Calculated properties

rev-vdW-DF2 gives Co3Al2Si3O12 [Ia-3d, #230] a lattice constant a of 11.487 Å. Experiment gives it a = 11.459 Å (diffraction).